Computed values

crystal	space group	theory	atomic volume [Å³/atom]	lab value
GaP	P4_2/mnm	DFT (r2SCAN)	21.4	GaP (F-43m): volume 20.24 Å³/atom (diffraction)